crystal & symmetry & system & method & remark & result & lab value \\
\hline
trigonal MgCdZn$_6$O$_8$ & P3m1 & neutral antisite cadmium on the zinc sublattice (site 2 of 2), 32-atom cell & DFT-HSE06 & - & theoretical widest gap near the Fermi level 2.317 eV; theoretical gap between filled and empty levels 2.317 eV & - \\
beta-gallium(II) sulfide & P6$_3$/mmc & tantalum on the gallium site, 1 in 16 & HSE06+D3(BJ) & doubtful & theoretical widest gap near the Fermi level 0.728 eV & undoped GaS (P63/mmc): band gap 2.5 eV \\
tetragonal Mg$_4$Zn$_{11}$CdSe$_{16}$ & I$\bar{4}$m2 & - & DFT-HSE06 & - & theoretical widest gap near the Fermi level 2.538 eV; theoretical gap between filled and empty levels 2.538 eV & - \\
CaMoO4 & C2/m & Na substituting for Ca (site 1 of 2), 1 in 4 & DFT-PBEsol & - & theoretical widest gap near the Fermi level 3.768 eV; theoretical gap between filled and empty levels 0.016 eV & undoped CaMoO4 (tetragonal scheelite, I41/a): band gap 4.5 eV (single crystal, optical absorption) \\
orthorhombic AgAlSSe & I2$_1$2$_1$2$_1$ & germanium on the aluminum site, 1 in 8 & DFT-r2SCAN & - & theoretical widest gap near the Fermi level 1.061 eV; theoretical gap between filled and empty levels 0.000 eV & - \\
PbBiO2F & P21/m & Li substituting for Pb, 1 in 6 & optPBE-vdW & - & theoretical widest gap near the Fermi level 2.461 eV; theoretical gap between filled and empty levels 0.000 eV & - \\
rhombohedral CaGeO$_3$ (calcium metagermanate) & R$\bar{3}$ & neutral germanium vacancy, 40-atom cell & PBE0 & - & theoretical widest gap near the Fermi level 3.174 eV; theoretical gap between filled and empty levels 0.000 eV; net spin moment of the cell 2.001 μB; largest spin moment on one atom 0.631 μB & - \\
rhombohedral SnGe$_2$Si$_3$N$_8$ & R$\bar{3}$m & neutral antisite germanium on the silicon sublattice, 28-atom cell & DFT-HSE06 & - & theoretical widest gap near the Fermi level 3.378 eV; theoretical gap between filled and empty levels 3.378 eV & - \\
La6IrO12 & R-3 & - & DFT-HSE06 & - & theoretical widest gap near the Fermi level 2.564 eV; theoretical gap between filled and empty levels 2.232 eV; largest spin moment on one atom 1.503 μB & - \\
tetragonal Cu$_2$InGaTe$_4$ & I$\bar{4}$2m & cadmium on the indium site, 1 in 4 & DFT-HSE06 & - & theoretical widest gap near the Fermi level 0.764 eV; theoretical gap between filled and empty levels 0.000 eV & Cu2InGaTe4 (alloy, I-42d): band gap 1.27 eV (film, optical absorption) \\
tetragonal HgZn$_5$Te$_6$ & P$\bar{4}$m2 & - & DFT-PBEsol & - & theoretical widest gap near the Fermi level 0.748 eV; theoretical gap between filled and empty levels 0.748 eV & - \\
orthorhombic Ga$_5$AlN$_6$ & Pmm2 & neutral aluminum vacancy, 48-atom cell & DFT-PBEsol & - & theoretical widest gap near the Fermi level 1.315 eV; theoretical gap between filled and empty levels 0.298 eV & - \\